Simulation summary

Formula & Symmetry & System & Method & Remark & Result & experiment \\
\hline
cesium tin fluoride (CsSnF₃) & Pnma, #62 & (010) slab, 9.0 Å slab & r²SCAN & - & electron affinity 1.18 eV & - \\
(110)-oriented MoCo₂Al surface & P4/mmm, #123 & 5.7 Å slab & GGA-PBEsol & - & density of states within about 0.2 eV of the Fermi level 1.013 states/eV per atom & - \\
(010)-oriented WRhPt₃Ni surface & Cmcm, #63 & 14.0 Å slab & GGA-PBEsol & - & work function 4.97 eV & - \\
Sr₃Cu₂Fe₂As₄ & P-3m1, #164 & La substitutional on Sr (next to 6 As and 6 Cu), 1-in-9 replacement & TASK & - & density of states within about 0.4 eV of the Fermi level 0.334 states/eV per atom; spin polarisation near the Fermi level -25.82 %; net spin moment of the cell 21.32 μB; largest spin moment on one atom 3.289 μB & - \\
Te₂Se & R3m, #160 & - & vdW-DF-C09 & - & energy of formation 0.02 eV per atom & - \\
TaAu₅ & C2/m, #12 & - & GGA-PBEsol & - & density of states within about 0.2 eV of the Fermi level 0.463 states/eV per atom & - \\
MnNi₁₄As & P4/mmm, #123 & neutral O at an interstitial site, 32-atom supercell, elemental reference states & r²SCAN+rVV10 & doubtful: it includes the strain energy of another functional's geometry & defect formation energy 0.37 eV & - \\
In3Al2SbAs4 & Cm & - & MACE-MPA-0+D3(BJ) (machine-learned potential) & - & bulk modulus 62 GPa & - \\
MgSc₅Ni₄ & P4/mmm, #123 & - & GGA-PBEsol & - & density of states within about 0.2 eV of the Fermi level 0.745 states/eV per atom & - \\
TaPd₃ & P6₃/mmc, #194 & - & r²SCAN & - & volume 15.2 Å³ per atom & TaPd3 (I4/mmm): volume 15.01 Å³/atom (diffraction) \\
TaV₂Mn₃ & P4/mmm, #123 & - & r²SCAN & - & energy of formation -0.11 eV per atom & - \\
TlPbBr₃ & Cmcm, #63 & - & GGA-PBEsol & - & volume 33.5 Å³ per atom & - \\